DFT results

Calculations on Al<sub>5</sub>WTaTi (space group P4/mmm) with GGA-PBEsol yield an atomic volume of 16 Å3/atom. Calculations on WGe (space group P-6m2) with r²SCAN yield an atomic volume of 16 Å3/atom. Calculations on zinc blende Si<sub>0.5</sub>Ge<sub>0.5</sub> (+0.5% biaxial strain in the (001) plane) with GFN1-xTB (tight binding) yield an atomic volume of 23 Å3/atom. With r2SCAN+D3(BJ), we obtain for CaAl2Si2-type Mg<sub>2</sub>BaAs<sub>2</sub> an atomic volume of 26 Å3/atom. With WC, we obtain for CaMg2As2 (space group P-3m1) an atomic volume of 23 Å3/atom. As measured, it has a volume of 23.26 Å³/atom (diffraction). Calculations on NaCl-type AgI with MACE-MPA-0 (machine-learned potential) yield an atomic volume of 29 Å3/atom. In the lab, AgI (P6mm) shows a volume of 34.45 Å³/atom (diffraction). Calculations on delafossite GaCuO<sub>2</sub> (space group R-3m) (at 15 GPa) with GGA-PBEsol yield an atomic volume of 10 Å3/atom. In experiments on GaCuO2 (R-3m) at ambient pressure, the volume is 11.32 Å³/atom (diffraction). With GGA-PBEsol, we obtain for Sc2AlN3 (space group I4/mmm) an atomic volume of 10 Å3/atom. With PBEsol+D3, we obtain for hexagonal Li<sub>3</sub>P (+1% biaxial strain in the (0001) plane) an atomic volume of 14 Å3/atom. Measurements on unstrained Li3P (P63/mmc) find a volume of 14.63 Å³/atom (167 K, diffraction). Calculations on Ga2PBi (space group I-42d) with PET-OMAD-S (machine-learned potential) yield an atomic volume of 25 Å3/atom. With PET-MAD-S 1.6 (machine-learned potential), we obtain for wurtzite AlN (space group P6<sub>3</sub>mc) (-0.5% biaxial strain in the (10-10) plane) an atomic volume of 10 Å3/atom. Measurements on unstrained AlN (P63mc) find a volume of 10.43 Å³/atom (diffraction). With GGA-PBEsol, we obtain for Al<sub>2</sub>GaBN<sub>4</sub> (space group I-42m) an atomic volume of 9 Å3/atom.